We ran MACE-MPA-0 (machine-learned potential) on Y3ZnCd2In6 (space group C2/m) and found that its aggregate shear-wave velocity V_S is 2.163 km s⁻¹ and its Θ_D (elastic) is 247.3 K. We ran r2SCAN meta-GGA on HgPd2Cu3 (space group P-3m1) and found that its mean atomic volume is 14.0 Å³/atom. We ran r2SCAN+rVV10 on V3Se2 (space group I4/mmm) and found that its DOS near E_F (about ±0.4 eV) is 0.751 states/eV per atom and its maximum phonon frequency at Γ (simulation cell) is 369.7 cm⁻¹. We ran DFT-LDA on monoclinic InGaSe2I2 (space group #8) and found that its mean atomic volume is 31.1 Å³/atom. When tetragonal Cs5AuO2Se (space group #123) is calculated with DD-r2SCANH, the calculated minimum direct band gap is 3.518 eV. When B19 TiAu (space group #51) (-3% biaxial strain in the (100) plane) is calculated with DFT (PBEsol), the mean atomic volume is 15.7 Å³/atom. Experimentally, unstrained TiAu (Pm-3m) has a volume of 17.23 Å³/atom (diffraction). We ran HSE06 hybrid DFT on Ba2SeH2 (space group I4/mmm) (on the lattice of Sr2SeH2) and found that its mean distance to the closest neighbouring atom is 2.652 Å and its Ba-site bond length averaged over the 4 nearest neighbours is 2.494 Å. We ran TM on hexagonal MgRhZn (space group #189) (remark: doubtful: it includes the strain energy of another functional's geometry) and found that its formation energy from the elements is -0.25 eV per atom. When trigonal Zn6SeS5 (space group #157) is calculated with r2SCAN meta-GGA, the lattice thermal conductivity at 300 K, averaged over x, y and z is 21.90 W/(m·K), the κ_lat ⊥ c at 300 K is 21.70 W/(m·K), the lattice thermal conductivity parallel to c (300 K) is 22.29 W/(m·K) and the direction-averaged lattice contribution to the thermal conductivity at 300 K with every element isotopically pure is 23.39 W/(m·K). When monoclinic Fr2RbK3H6 (space group #8) is calculated with HSE06 hybrid DFT, the calculated bandgap energy is 3.31 eV. We ran DFT (PBEsol) on MgY4Zn2Al (space group R-3m) and found that its elastic constant C33 is 126.3 GPa, its elastic constant C44 is 26.83 GPa, its Voigt-Reuss-Hill Poisson ratio ν_VRH is 0.276, its v_L (polycrystal) is 4.577 km s⁻¹, its aggregate shear-wave velocity V_S is 2.547 km s⁻¹ and its Θ_D (elastic) is 296.0 K. When orthorhombic Zn2Cl3Br (space group #25) is calculated with r2SCAN+D3(BJ), the average electron effective mass is 0.36 m_0. We ran SevenNet-l3i5 (machine-learned potential) on orthorhombic K3RbCl4F4 (space group #38) and found that its G_H is 5.40 GPa, its Hill Young's modulus E_H is 14.59 GPa, its maximum phonon frequency at Γ (simulation cell) is 423.1 cm⁻¹, its mixing energy relative to RbClF and KClF in the I4/mmm structure is 2.913 meV per atom, its Voigt-Reuss-Hill Poisson ratio ν_VRH is 0.351 and its v_L (polycrystal) is 3.131 km s⁻¹. We ran SevenNet-l3i5+D3(BJ) (machine-learned potential) on orthorhombic zinc metavanadate (space group #38) and found that its G_H is 13.42 GPa, its Hill Young's modulus E_H is 37.43 GPa, its Voigt-Reuss-Hill Poisson ratio ν_VRH is 0.395, its v_L (polycrystal) is 4.924 km s⁻¹, its aggregate shear-wave velocity V_S is 2.055 km s⁻¹ and its Θ_D (elastic) is 278.9 K. When Bi2ScAlO6 (space group R3) is calculated with DFT (PBEsol), the mean atomic volume is 12.2 Å³/atom. We ran DFT (PBEsol) on triclinic Pt2IBr3 (space group #1) (-2% biaxial strain in the (001) plane) and found that its frequency of the lowest Γ-point optical mode (negative values denote imaginary frequencies) is 31.41 cm⁻¹. We ran MACE-MPA-0 (machine-learned potential) on hexagonal AlYZn4 (space group #191) and found that its bulk elastic modulus is 74 GPa. When Ta3NbPd4 (space group I4/mmm) is calculated with HSE06 hybrid DFT, the DOS near E_F (about ±0.4 eV) is 0.568 states/eV per atom, the maximum phonon frequency at Γ (simulation cell) is 227.4 cm⁻¹ and the mixing energy relative to NbPd and TaPd in the P4/mmm structure is -2.306 meV per atom. When hexagonal Ti6AlSi (space group #187) is calculated with r2SCAN meta-GGA, the formation energy from the elements is -0.40 eV per atom. We ran r2SCAN meta-GGA on monoclinic NaYAs2O7 (space group #5) and found that its lattice constant a is 7.123 Å, its unit-cell parameter b is 9.165 Å, its c is 4.966 Å, its theoretical density is 3.917 g/cc, its mean distance to the closest neighbouring atom is 1.785 Å and its β angle of the conventional unit cell is 102.1 °. We ran HSE06 hybrid DFT on orthorhombic BaYAgSe3 (space group #63) (on the lattice of BaYAgTe3) and found that its calculated minimum direct band gap is 2.476 eV. When trigonal LuSnSbO6 (space group #149) is calculated with DFT (PBEsol), the formation energy from the elements is -2.17 eV per atom. When tetragonal HfAlC2 (space group #123) (+1.2% uniaxial strain along [001]) is calculated with HSE06 hybrid DFT, the calculated bandgap energy is 0.00 eV. We ran DFT-LDA on tetragonal Au2AgSn (space group #123) and found that its calculated bandgap energy is 0.00 eV.